Simulation summary

BeCd2Te3 in P3m1, -2.4% biaxial strain in the (0001) plane
functional: SevenNet-0+D3(BJ) (machine-learned potential)
volume: 29.0 A^3/atom

Mg4Hg2Te3S3 in P1
functional: PBEsol+D3
volume: 27.3 A^3/atom

ordered In0.25Al0.75As in P-43m, #215
functional: GGA-PBEsol
volume: 24.1 A^3/atom

Sn3C5 in P-43m, #215
functional: r2SCAN meta-GGA
volume: 13.0 A^3/atom

ScTiPd4Al2 in P4/mmm, #123
functional: GGA-PBEsol
volume: 15.2 A^3/atom

TaNiCo in P6_3/mmc, #194
functional: GGA-PBEsol
volume: 12.6 A^3/atom

Au2Al2Se3Te in C2, #5
functional: GGA-PBEsol
volume: 24.8 A^3/atom

PbSe2 in I4/mcm, #140, -0.75% strain applied along the [100] axis
functional: sX-LDA
volume: 25.9 A^3/atom

3R-Lu2CCl2, pressure: 3 GPa
functional: SevenNet-l3i5+D3(BJ) (machine-learned potential)
volume: 19.0 A^3/atom

ordered SiS1.5Se0.5 in P1, #1
functional: HSE06+D3(BJ)
volume: 24.1 A^3/atom

CaTiPt2In in I-4m2, #119
functional: r2SCAN meta-GGA
volume: 20.7 A^3/atom

RuGa2 in Fddd
functional: r2SCAN meta-GGA
volume: 14.0 A^3/atom

Li6AgAuO2 in P-6m2
functional: r2SCAN meta-GGA
volume: 15.0 A^3/atom

zinc-blende GaAs, +4.5% strain applied along the [001] axis
functional: SCAN
volume: 23.2 A^3/atom
measured: unstrained GaAs (F-43m): volume = 22.59 Å³/atom (diffraction)

In7P4Sb3 in R3m, #160
functional: BEEF-vdW
volume: 31.1 A^3/atom

Cu3CdZn2O6 in P3m1
functional: r2SCAN+D4
volume: 12.1 A^3/atom

W3As4 in I4/mmm, #139
functional: GGA-PBEsol
volume: 15.8 A^3/atom

Sr2CuInO3Se in P4/nmm
functional: r2SCAN meta-GGA
volume: 16.8 A^3/atom

ordered GaSe0.75S1.25 in P1, #1
functional: GGA-PBEsol
volume: 22.5 A^3/atom

Hf4CN3 in Amm2
functional: SevenNet-l3i5 (machine-learned potential)
volume: 12.5 A^3/atom

NiPt3Au4 in R-3m, #166
functional: EAM (force field)
volume: 15.4 A^3/atom

wurtzite AlN in P6_3mc, #186
functional: PET-MAD-S 1.6 (machine-learned potential)
volume: 10.4 A^3/atom
measured: volume = 10.43 Å³/atom (diffraction)

BiSb3Te4Br4 in Cm, #8
functional: rVV10
volume: 35.3 A^3/atom

ordered Si0.5Sn0.5 in P6_3mc, #186, pressure: 4 GPa
functional: LAK
volume: 26.8 A^3/atom

MoSi2-type Au2Al in I4/mmm, -1% biaxial strain in the (001) plane
functional: HSE12
volume: 16.2 A^3/atom

Mn3Fe2 in P4/mmm, #123
functional: r2SCAN meta-GGA
remark: doubtful: it relaxed to a cell whose proportions differ from the given one's by over 8%
volume: 13.4 A^3/atom

SrPb2Te3 in P-3m1
functional: DFT-LDA
volume: 33.4 A^3/atom

Nb5Cr in P4/mmm, #123
functional: r2SCAN+rVV10
volume: 16.8 A^3/atom

Li2TaBiO6 in R3, #146, ε_biax = +0.5% in the (0001) plane
functional: GGA-PBEsol
volume: 11.1 A^3/atom

HfSeH2 in Pmn2_1, #31, -1% strain applied along the [100] axis
functional: PET-OMAD-S (machine-learned potential)
volume: 11.5 A^3/atom

Cl3F in Cmc2_1, #36
functional: PBEsol+D3
volume: 21.2 A^3/atom

Nb2MoNi in P4/mmm
functional: r2SCAN-L
volume: 15.7 A^3/atom